Computed values

Formula, Space group, Case, Theory, Remark, Result, experimental value
lead iron tantalate (Pb2FeTaO6), Pmm2, -, DFT (PBE), not the ground state, DOS near E_F (about ±0.2 eV) 0.200 states/eV per atom; spin polarisation of the electronic states near the Fermi level -62.21 %; largest local magnetic moment (spin contribution) 3.920 μ_B, "Pb2FeTaO6 (alloy, R3m): ordered moment = 3.08 μB (for Fe, 10 K, neutron powder diffraction)"
Co2RhRu, Cmmm, -0.8% biaxial strain in the (001) plane, DFT (PBE), -, DOS near E_F (about ±0.2 eV) 1.324 states/eV per atom; mean carrier speed at the Fermi energy 3.632 10⁵ m/s; spin polarisation of the electronic states near the Fermi level -0.95 %; largest local magnetic moment (spin contribution) 0.897 μ_B, -
HfMoP2, P-3m1, +3.6% uniaxial strain along [11-20], DFT (r2SCAN), -, DOS near E_F (about ±0.2 eV) 0.422 states/eV per atom, -
ordered Sn0.375Si0.625, P3m1, -, LAK, -, DOS near E_F (about ±0.2 eV) 0.152 states/eV per atom, -
NbS4Sn, -, atomically thin sheet, DFT-LDA, -, DOS near E_F (about ±0.2 eV) 0.465 states/eV per atom, -
Pt3S2Se4, Cm, +2% uniaxial strain along [001], MS2, -, DOS near E_F (about ±0.2 eV) 0.113 states/eV per atom, -
C5Nb2Si3, R3m, +1% uniaxial strain along [0001], revTPSS, -, DOS near E_F (about ±0.2 eV) 0.376 states/eV per atom, -
TaNbP2, P3m1, -, vdW-DF-C09, doubtful, DOS near E_F (about ±0.2 eV) 0.416 states/eV per atom, -
Nb2CN, Imm2, "+3% biaxial strain in the (010) plane, other dimensions held", DFT-LDA, -, DOS near E_F (about ±0.2 eV) 0.562 states/eV per atom; mean carrier speed at the Fermi energy 3.207 10⁵ m/s, -
ordered Hf0.25Zr0.75Si, Pmm2, -, DFT (PBE), -, DOS near E_F (about ±0.2 eV) 0.417 states/eV per atom, -
GeNiPd, P3m1, +1.6% biaxial strain in the (0001) plane, r2SCAN+rVV10, -, DOS near E_F (about ±0.2 eV) 0.528 states/eV per atom, -
C4CrHf2Zr, C2/m, -, vdW-DF-C09, -, DOS near E_F (about ±0.2 eV) 0.358 states/eV per atom; spin polarisation of the electronic states near the Fermi level 48.37 %; largest local magnetic moment (spin contribution) 1.786 μ_B, -
MoCoZn2, P4/mmm, +2.25% shear strain between [001] and [110], DFT (PBE), -, DOS near E_F (about ±0.2 eV) 1.092 states/eV per atom; mean carrier speed at the Fermi energy 2.583 10⁵ m/s; spin polarisation of the electronic states near the Fermi level -57.35 %; largest local magnetic moment (spin contribution) 1.605 μ_B; strain-induced change in total energy 1.962 meV/atom; τ 2.079 GPa, -
B2 AgMg, -, -, DFT (PBEsol), -, DOS near E_F (about ±0.2 eV) 0.274 states/eV per atom; mean carrier speed at the Fermi energy 13.28 10⁵ m/s; VRH shear modulus G 30.53 GPa; isotropic Young's modulus in the Voigt–Reuss–Hill (VRH) scheme 80.47 GPa; elastic stiffness c11 89.41 GPa; elastic stiffness c12 65.78 GPa, "C11 = 84 GPa (B2, single crystal, 298 K), C12 = 59.3 GPa (beta', single crystal, 77 K)"
As2BaCu2, I4/mmm, -, DFT (PBE), -, DOS near E_F (about ±0.2 eV) 0.470 states/eV per atom, -
AlILiP, P63mc, -, DFT (PBE), doubtful, DOS near E_F (about ±0.2 eV) 0.136 states/eV per atom, -
Li2AgTaO4, P-6m2, -, DFT (PBE), -, DOS near E_F (about ±0.2 eV) 0.189 states/eV per atom, -
Co2NiSi6, Immm, -, optB88-vdW, -, DOS near E_F (about ±0.2 eV) 0.251 states/eV per atom, -
Al6MoNb, P-6m2, -, DFT-LDA, -, DOS near E_F (about ±0.2 eV) 0.607 states/eV per atom, -
SrBaMn2O5, Pmmm, -, revPBE, -, DOS near E_F (about ±0.2 eV) 0.134 states/eV per atom; spin polarisation of the electronic states near the Fermi level 35.89 %; largest local magnetic moment (spin contribution) 3.193 μ_B, -
CGeNi, F-43m, on the lattice of NiSiC, DFT (PBE), -, DOS near E_F (about ±0.2 eV) 0.346 states/eV per atom; mean carrier speed at the Fermi energy 5.343 10⁵ m/s; largest local magnetic moment (spin contribution) 0.000 μ_B, -
nickel monosilicide (NiSi), Pmmn, -, DFT (PBE), -, DOS near E_F (about ±0.2 eV) 0.292 states/eV per atom; mean carrier speed at the Fermi energy 5.628 10⁵ m/s, -
BaBi2Pd2, P4/mmm, -, DFT (PBE), -, DOS near E_F (about ±0.2 eV) 0.510 states/eV per atom, -
IrMoPtW, Pmm2, +1% uniaxial strain along [001], LDA (VWN), -, DOS near E_F (about ±0.2 eV) 0.516 states/eV per atom; mean carrier speed at the Fermi energy 5.332 10⁵ m/s, -